First-principles data

Q: What does DFT (r2SCAN) give for Co3B [I-42m]?
A: The atomic volume is 9.2 A^3/atom.
Measurements on Co3B (Pnma) find a volume of 9.54 Å³/atom (diffraction).

Q: What does hybrid DFT (HSE06) give for the (11-20) surface of HfPdNiAl [P-6m2] (4.1 Å film) (remark: doubtful: it includes the strain energy of another functional's geometry)?
A: The surface formation energy is 1.93 J/m2.

Q: What does hybrid DFT (HSE06) give for SrCuMnTe3(010) surface [P2_1/m, no. 11] (slab thickness = 8.3 Å)?
A: The magnetic moment per atom is 0.67 Bohr magnetons per atom.

Task: estimate the PET-OMat-S (machine-learned potential) result for Pd4AuCu(110) surface [P4/mmm, no. 123] (slab thickness = 11.7 Å).
Answer: surface formation energy 1.44 J/m2

Q: What does TPSS give for Ga2Ge2O7 [C2/c, no. 15] (remark: doubtful: it includes the strain energy of another functional's geometry)?
A: The enthalpy of formation is -1.70 eV per atom.

Task: estimate the DFT (r2SCAN) result for nickel on the platinum site (4-fold site) in Y2Pt3ZnGa4 [C222, no. 21] (1/9 substitution).
Answer: substitution energy 1.20 eV

Q: What does rev-vdW-DF2 give for tantalum on the calcium site in CaPd2Ga3 [P6/mmm, no. 191] (1/6 substitution) (remark: doubtful: it includes the strain energy of another functional's geometry)?
A: The substitution energy is 2.25 eV.

Task: estimate the DFT (r2SCAN) result for AgGaP2S6 [C2, no. 5].
Answer: harmonic average of the effective mass of holes over crystal directions 0.892 m_0 and median of the optical transition energies 6.011 eV

Task: estimate the r²SCAN+rVV10 result for the (11-20) surface of Ti2Ni3Cu [P-3m1] (8.3 Å film).
Answer: workfunction 4.33 eV

Task: estimate the MACE-MPA-0+D3(BJ) (machine-learned potential) result for ordered In0.2Ga0.6Al0.2As0.6Sb0.4 [Cm, no. 8].
Answer: atomic volume 26.1 A^3/atom

Task: estimate the hybrid DFT (HSE06) result for Co2NiAl4(11-20) surface [R3m, no. 160] (slab thickness = 6.8 Å).
Answer: magnetic moment per atom 0.45 Bohr magnetons per atom

Task: estimate the PET-OMat-S (machine-learned potential) result for La8Ag6CuAu [I4/mmm, no. 139].
Answer: enthalpy of formation -0.32 eV per atom

Q: What does r²SCAN+D3(BJ) give for a sheet of TaW2SnS8 [Cm] (1 layer)?
A: The enthalpy of formation is -0.73 eV per atom.

Q: What does WC give for NaPdO6I(11-20) surface [P312, no. 149] (slab thickness = 7.7 Å)?
A: The computed energy band gap is 0.00 eV.

Task: estimate the hybrid DFT (HSE06) result for the (100) surface of LaSeCl [Pnma] (15.0 Å film).
Answer: VBM depth below vacuum 6.34 eV

Q: What does SCAN+rVV10 give for neutral fluorine in an interstitial position in RbHgBiBr6 [P312, no. 149] (supercell of 27 atoms)?
A: The total magnetization of the cell is 1 μB and the largest single-site spin moment (m_max) is 0.278 μB.

Task: estimate the DFT (r2SCAN) result for germanium on the indium site in ordered Nb2In0.5Ga0.5B [P-6m2, no. 187] (1/4 substitution).
Answer: mean density of states in a window of roughly ±0.4 eV centred on EF 0.316 states/eV per atom

Q: What does LAK give for ordered RbCl0.8I0.2(100) surface [C2/m, no. 12] (slab thickness = 13.6 Å)?
A: The VBM depth below vacuum is 4.62 eV.

Task: estimate the DFT (PBEsol) result for super-Cmcm indium antimonide.
Answer: cell length a 6.032 Å, unit-cell parameter b 6.144 Å and length of lattice vector c 17.64 Å

Task: estimate the DFT (r2SCAN) result for the (110) surface of CaAuGa [C2/m] (7.8 Å film).
Answer: workfunction 4.34 eV

Q: What does LAK give for GaBi3 [Pm-3m, no. 221]?
A: The mean density of states in a window of roughly ±0.4 eV centred on EF is 0.503 states/eV per atom.

Q: What does HSE03 give for ordered Ba0.5Sr0.5Te(11-20) surface [R-3m, no. 166] (slab thickness = 9.6 Å)?
A: The VBM depth below vacuum is 4.49 eV.

Q: What does hybrid DFT (HSE06) give for a (11-20) slab of SrCu3 (roughly 10 Å in thickness, outermost Cu sites occupied by Zn)?
A: The workfunction is 3.28 eV.

Task: estimate the DFT (PBEsol) result for beryllium on the silicon site (site 2 of 2) in orthorhombic iron disilicide (1/16 substitution) (remark: doubtful: the moment doesn't fit the electron count, so bands are partly filled on this k-mesh).
Answer: total magnetization of the cell 1.615 μB and largest single-site spin moment (m_max) 0.515 μB

Q: What does hybrid DFT (HSE06) give for Mn substituting for W in WO3 [Pm-3m] (1 in 8) (remark: doubtful: the moment doesn't fit the electron count, so bands are partly filled on this k-mesh)?
A: The computed max. energy gap near EF is 0.941 eV, the computed HOMO-LUMO gap is 0.000 eV, the total magnetization of the cell is 3.5 μB and the largest single-site spin moment (m_max) is 2.751 μB.
Experimentally, undoped WO3 (monoclinic) has a band gap of 2.6 eV (approximate value).

Task: estimate the SOGGA11 result for Zn2SnS4 [P-42m].
Answer: atomic volume 25.2 A^3/atom

Task: estimate the DFT (LDA) result for the (001) surface of alpha-CsReO4 [I41/amd] (14.7 Å film).
Answer: VBM depth below vacuum 7.53 eV

Task: estimate the TM result for tungsten on the titanium site in Ti2Pt9In [P4/mmm, no. 123] (1/4 substitution).
Answer: mean density of states in a window of roughly ±0.4 eV centred on EF 0.523 states/eV per atom

Task: estimate the DD-r²SCANH result for Mg2Cd4SeTe5 [Pmm2, no. 25].
Answer: computed max. energy gap near EF 2.320 eV and computed HOMO-LUMO gap 2.320 eV

Q: What does vdW-DF give for the (110) surface of ScHfCuGa [F-43m] (6.9 Å film)?
A: The magnetic moment per atom is 0.00 Bohr magnetons per atom.

Task: estimate the DFT (r2SCAN) result for Sc2V2Ge2N [I4/mmm, no. 139].
Answer: mean density of states in a window of roughly ±0.4 eV centred on EF 0.777 states/eV per atom

Task: estimate the DFT (r2SCAN) result for V2MoNi [P4/mmm, no. 123].
Answer: mean density of states in a window of roughly ±0.4 eV centred on EF 1.169 states/eV per atom